In experiments on Cs2PtCl4 (Cmcm), the volume is 37.50 Å³/atom (diffraction).
Q: What does PBE give for Cs2PtCl4 [P4/mmm]?
A: The volume is 39.7 Å³ per atom.

Task: estimate the PET-OMat-S (machine-learned potential) result for Sr4Ti3O10 [I4/mmm] (-1.6% uniaxial strain along [100]).
Answer: volume 12.9 Å³ per atom

Q: What does PBEsol give for Sn7Si5 [P3m1] (+2.4% uniaxial strain along [11-20])?
A: The volume is 28.2 Å³ per atom.

Task: estimate the PET-OMAD-S (machine-learned potential) result for Cd2SSe [R3m].
Answer: volume 26.4 Å³ per atom

Task: estimate the PBEsol+D3 result for In2AlN3 [P3m1] (-1% biaxial strain in the (0001) plane).
Answer: volume 13.6 Å³ per atom

Experimentally, unstrained LaOCl (P4/nmm) has a volume of 19.47 Å³/atom (293 K, diffraction).
Task: estimate the LAK result for tetragonal LaOCl [P4/nmm] (+1.5% biaxial strain in the (100) plane).
Answer: volume 20.5 Å³ per atom

Q: What does PBEsol give for RuCo5 [Amm2] (+1.5% biaxial strain in the (100) plane)?
A: The volume is 11.0 Å³ per atom.

Q: What does PBE give for Nb4AsP3 [C2]?
A: The volume is 16.5 Å³ per atom.

Measurements on AgGaSe2 (I-42d) find a volume of 24.42 Å³/atom (diffraction).
Task: estimate the PET-OMat-S (machine-learned potential) result for chalcopyrite AgGaSe2 [I-42d].
Answer: volume 25.8 Å³ per atom

Q: What does vdW-DF-cx give for RbSr3AsSe2 [P4/mmm] (-2% biaxial strain in the (001) plane)?
A: The volume is 34.6 Å³ per atom.

When ZnSe (F-43m) is measured, the volume is 22.76 Å³/atom (diffraction).
Task: estimate the LDA result for zinc-blende ZnSe.
Answer: volume 21.7 Å³ per atom

Task: estimate the r2SCAN result for KNaI2 [R-3m].
Answer: volume 38.8 Å³ per atom

In experiments on SnO2 (P42/mnm), the volume is 11.92 Å³/atom (diffraction).
Task: estimate the PET-OMAD-S (machine-learned potential) result for SnO2 [P4_2/nmc].
Answer: volume 11.4 Å³ per atom

Q: What does PBEsol give for K2SbNbO6 [P4/mmm] (at 10 GPa)?
A: The volume is 12.0 Å³ per atom.

Task: estimate the PBE+D3 result for Ge3Si3N8 [P-6].
Answer: volume 11.5 Å³ per atom

Q: What does PBE give for SnAg2Cd [Fm-3m] (at 12 GPa)?
A: The volume is 18.5 Å³ per atom.

Q: What does PBEsol give for ScInGa2O6 [R3]?
A: The volume is 10.8 Å³ per atom.

Measurements on CuGaO2 (R-3m) at ambient pressure find a volume of 11.32 Å³/atom (diffraction).
Q: What does LDA give for CuGaO2 [Cmc2_1] (at 5 GPa)?
A: The volume is 10.8 Å³ per atom.

Task: estimate the PBEsol result for RuCo3Si4 [R3] (-1.5% uniaxial strain along [1-100]).
Answer: volume 11.2 Å³ per atom

Q: What does PET-OMat-S (machine-learned potential) give for CoPtPdNi [Pmmm]?
A: The volume is 13.3 Å³ per atom.

In experiments on NiMnSb (F-43m), the volume is 17.35 Å³/atom (diffraction).
Task: estimate the MACE-MPA-0 (machine-learned potential) result for half-Heusler NiMnSb [F-43m].
Answer: volume 17.3 Å³ per atom

Task: estimate the MACE-MPA-0 (machine-learned potential) result for Bi2MnAlO6 [I4/m].
Answer: volume 11.7 Å³ per atom

In the lab, AlTaO4 (C2/m) shows a volume of 11.73 Å³/atom (diffraction).
Task: estimate the PBE result for AlTaO4 [I4_1/a].
Answer: volume 9.8 Å³ per atom

Measurements on NiSi (Pnma) find a volume of 12.10 Å³/atom (diffraction).
Task: estimate the SevenNet-l3i5 (machine-learned potential) result for CsCl-type NiSi.
Answer: volume 11.3 Å³ per atom